Simulation summary

Crystal & Symmetry & Case & Theory & Remark & Result & experiment \\
\hline
Na$_{2}$Pb$_{2}$Se$_{3}$ & C2/m, #12 & - & PBEsol & - & electron effective mass 0.48 electron masses & - \\
In5N2As3 & I-4m2 & - & PET-OMat-S (machine-learned potential) & without LO-TO splitting & highest zone-center phonon 425 cm⁻¹ & - \\
RbScTe$_{2}$ & R$\bar{3}$m, #166 & +1% uniaxial strain along [1-100] & r2SCAN & - & static dielectric constant 13.9 & - \\
BeZn$_{2}$CdTe$_{4}$ & P$\bar{4}$2m, #111 & - & LDA & - & hole mass (harmonic mean over directions) 0.219 m_e & - \\
silica & C2, #5 & +1.5% uniaxial strain along [100] & r2SCAN & - & calculated band gap 6.49 eV & unstrained SiO2 (phase not stated): band gap 8.95 eV \\
KTaN$_{2}$ & I$\bar{4}$2d, #122 & - & MS-B86bl & - & formation energy -0.80 eV per atom & - \\
Cd$_{3}$Pt$_{4}$Cu & I4/mmm, #139 & - & r2SCAN & doubtful: two programs disagree under PBEsol & lattice constant c 15.18 Å & - \\
cubic titanium disulfide & - & - & LDA & - & volume 17.8 Å³ per atom & TiS2 (C2/m): volume 39.12 Å³/atom (diffraction) \\
Ca2ZrTiN4 & P2/m & at 4 GPa & HSE06 & - & calculated smallest direct gap 1.025 eV & - \\
Pb$_{3}$ZnSeTe$_{3}$ & Pm, #6 & - & r2SCAN & - & mean distance from the Pb site to its 4 nearest neighbours 3.146 Å & - \\
KMg$_{4}$Sb$_{3}$ & R$\bar{3}$m, #166 & +3% biaxial strain in the (0001) plane & HSE06 & - & strain normal to the (0001) plane -1.653 % & - \\
RuCu7 & P4/mmm & - & r2SCAN & - & phonon-limited resistivity at 300 K 21.3 μΩ cm & - \\
Cd4SnSe5 & I4/mmm & - & PBEsol & - & formation energy -0.47 eV per atom & - \\
Sn2SiGeSe6 & R3 & - & PBEsol & - & density 5.596 g/cm³; mean distance to the nearest neighbour 2.555 Å; lattice constant a 6.603 Å; lattice constant c 19.14 Å; mean distance from Ge to its 6 nearest neighbours 2.634 Å; mean distance from Si to its 6 nearest neighbours 2.486 Å & - \\
AlB3As2P2 & Fmm2 & - & PBEsol & - & electron effective mass 0.34 electron masses & - \\
V$_{5}$Mo$_{2}$ & I4/mmm, #139 & at 2.5 GPa & HSE03 & - & calculated band gap 0.00 eV & - \\